Calculated properties

Q: What does LDA give for BaCu4P2 in R-3m (-3% biaxial strain in the (0001) plane)?
A: The electronic density of states near the Fermi level (within about 0.2 eV) is 0.307 states/eV per atom.

Task: estimate the WC result for Ni3Au2Zn3 in P-4m2.
Answer: electronic density of states near the Fermi level (within about 0.2 eV) 0.402 states/eV per atom

Task: estimate the GGA-PBEsol result for Re4Fe2PtCo3 in P4mm (remark: doubtful).
Answer: electronic density of states near the Fermi level (within about 0.2 eV) 1.214 states/eV per atom, spin polarization near the Fermi level 19.80 % and maximum local spin moment 1.998 μB

Task: estimate the MGGAC result for tetragonal YCo2Ga2 in I4/mmm.
Answer: electronic density of states near the Fermi level (within about 0.2 eV) 0.489 states/eV per atom

Q: What does r²SCAN give for orthorhombic CaPdSn2 in Cmcm?
A: The electronic density of states near the Fermi level (within about 0.2 eV) is 0.378 states/eV per atom.

Q: What does GGA-PBEsol give for hexagonal Cu2Co3In3 in P-62m?
A: The electronic density of states near the Fermi level (within about 0.2 eV) is 1.158 states/eV per atom, the spin polarization near the Fermi level is -64.87 % and the maximum local spin moment is 1.039 μB.

Q: What does r²SCAN give for monoclinic Ni2AgCu2Al5 in C2/m (-2.4% biaxial strain in the (010) plane)?
A: The electronic density of states near the Fermi level (within about 0.2 eV) is 0.257 states/eV per atom and the half-trace of the in-plane stress tensor (compression negative) is -6.899 GPa.

Task: estimate the r2SCAN+rVV10 result for trigonal MoPbO2 in P3m1.
Answer: electronic density of states near the Fermi level (within about 0.2 eV) 0.445 states/eV per atom and mean magnitude of the group velocity on the Fermi surface 5.201 10⁵ m/s

Q: What does LDA give for monoclinic ordered TiSi0.75Ge0.25 in P2/m (+1.5% uniaxial strain along [100])?
A: The electronic density of states near the Fermi level (within about 0.2 eV) is 0.565 states/eV per atom.

Q: What does r²SCAN give for tetragonal Ca5In4Sn in P4/mmm?
A: The electronic density of states near the Fermi level (within about 0.2 eV) is 0.446 states/eV per atom.

Q: What does GGA-PBEsol give for orthorhombic Ba2IrCuZn4 in Amm2?
A: The electronic density of states near the Fermi level (within about 0.2 eV) is 0.506 states/eV per atom.

Q: What does LDA give for fluorite-type PtAl2 in Fm-3m?
A: The electronic density of states near the Fermi level (within about 0.2 eV) is 0.390 states/eV per atom and the mean magnitude of the group velocity on the Fermi surface is 10.06 10⁵ m/s.

Task: estimate the GGA-PBEsol result for Cu2AuSn in P4/mmm.
Answer: electronic density of states near the Fermi level (within about 0.2 eV) 0.300 states/eV per atom

Task: estimate the LDA result for tetragonal NpRh2Ge2 in I4/mmm (+4.5% uniaxial strain along [001]).
Answer: electronic density of states near the Fermi level (within about 0.2 eV) 2.011 states/eV per atom, spin polarization near the Fermi level 76.33 %, maximum local spin moment 3.565 μB, strain energy 17.80 meV per atom and axial stress under uniaxial loading (tensile positive) 7.520 GPa

Task: estimate the GGA-PBEsol result for rhombohedral Ca2Rh3Pt in R-3m (at 2.5 GPa).
Answer: electronic density of states near the Fermi level (within about 0.2 eV) 0.791 states/eV per atom

Task: estimate the r2SCAN+rVV10+SOC result for monoclinic TaTi2S2Se4 in Cm (-1% biaxial strain in the (001) plane).
Answer: electronic density of states near the Fermi level (within about 0.2 eV) 0.403 states/eV per atom

Measurements on unstrained Co0.75Mn0.25 (alloy, Fm-3m) find an ordered moment of 0.6 μB (for Co, average moment).
Q: What does HSE give for hexagonal MnCo3 in P63/mmc (on the lattice of WCo3)?
A: The electronic density of states near the Fermi level (within about 0.2 eV) is 0.320 states/eV per atom, the spin polarization near the Fermi level is -32.91 % and the maximum local spin moment is 3.909 μB.

Task: estimate the LDA result for Ru7Co in Fm-3m (+1.6% biaxial strain in the (001) plane).
Answer: electronic density of states near the Fermi level (within about 0.2 eV) 1.059 states/eV per atom, strain energy 11.28 meV per atom and half-trace of the in-plane stress tensor (compression negative) 8.709 GPa

Task: estimate the LDA result for monoclinic CoAuInSb in P2/m.
Answer: electronic density of states near the Fermi level (within about 0.2 eV) 0.571 states/eV per atom

Q: What does GGA-PBEsol give for Zn3CuO in Pm-3m (on the lattice of Ni3CuO)?
A: The electronic density of states near the Fermi level (within about 0.2 eV) is 0.229 states/eV per atom, the Hill-averaged shear modulus G_H is 61.36 GPa, the E_Hill is 173.0 GPa, the C11 is 445.6 GPa, the C12 is 256.4 GPa and the C44 is 45.60 GPa.

Q: What does LAK give for monoclinic BaPd2As2 in C2/m (at 3 GPa) (remark: doubtful)?
A: The electronic density of states near the Fermi level (within about 0.2 eV) is 0.401 states/eV per atom.

Q: What does BEEF-vdW give for hexagonal Sc2TiO in P63/mmc (+2% biaxial strain in the (0001) plane)?
A: The electronic density of states near the Fermi level (within about 0.2 eV) is 0.919 states/eV per atom, the strain energy is 9.307 meV per atom and the half-trace of the in-plane stress tensor (compression negative) is 4.629 GPa.

Q: What does HSE03 give for Pt2Al3 in P-3m1?
A: The electronic density of states near the Fermi level (within about 0.2 eV) is 0.157 states/eV per atom.

Task: estimate the GGA-PBEsol result for Ca2ZrS2Se2 in I4/mmm (at 2 GPa).
Answer: electronic density of states near the Fermi level (within about 0.2 eV) 0.125 states/eV per atom

Task: estimate the HSE result for NiTe2 in Cmcm.
Answer: electronic density of states near the Fermi level (within about 0.2 eV) 0.480 states/eV per atom

Task: estimate the GGA-PBEsol result for YGa in Cmcm.
Answer: electronic density of states near the Fermi level (within about 0.2 eV) 0.875 states/eV per atom, mean magnitude of the group velocity on the Fermi surface 2.909 10⁵ m/s, Hill-averaged shear modulus G_H 45.51 GPa, E_Hill 113.2 GPa, VRH Poisson's ratio 0.243 and longitudinal sound speed in the polycrystalline material 4.856 km s⁻¹

Q: What does TM give for orthorhombic CrAu5 in Cmmm?
A: The electronic density of states near the Fermi level (within about 0.2 eV) is 0.408 states/eV per atom, the spin polarization near the Fermi level is 3.50 % and the maximum local spin moment is 3.701 μB.

Task: estimate the HSE result for gamma TiAl.
Answer: electronic density of states near the Fermi level (within about 0.2 eV) 0.552 states/eV per atom and mean magnitude of the group velocity on the Fermi surface 5.438 10⁵ m/s

Q: What does OFR2 give for tetragonal Ba2IrO4 in I4/mmm (-0.8% biaxial strain in the (100) plane)?
A: The electronic density of states near the Fermi level (within about 0.2 eV) is 0.531 states/eV per atom.

Q: What does r²SCAN give for tetragonal Fe2Rh5Pt in I4/mmm (+3% biaxial strain in the (001) plane, other dimensions held)?
A: The electronic density of states near the Fermi level (within about 0.2 eV) is 0.820 states/eV per atom, the spin polarization near the Fermi level is -8.99 %, the maximum local spin moment is 3.424 μB, the strain energy is 37.01 meV per atom and the half-trace of the in-plane stress tensor (compression negative) is 13.59 GPa.

Q: What does TASK give for HfTiSb in P-62m?
A: The electronic density of states near the Fermi level (within about 0.2 eV) is 1.129 states/eV per atom.

Task: estimate the rVV10 result for tetragonal V5Te2 in I4/mmm.
Answer: electronic density of states near the Fermi level (within about 0.2 eV) 1.021 states/eV per atom, Hill-averaged shear modulus G_H 30.64 GPa, E_Hill 80.46 GPa, C11 177.0 GPa, C12 67.92 GPa and C13 30.06 GPa